First-principles data

When VP (P63/mmc) is measured, the volume is 13.62 Å³/atom (diffraction). With PET-OMat-S (machine-learned potential), we obtain for NiAs-type VP [P63/mmc] a volume of 13 Å³/atom.

With GGA-PBE, we obtain for Li₂PdI₆ [I4/mmm] a formation energy of -0.5 eV/atom.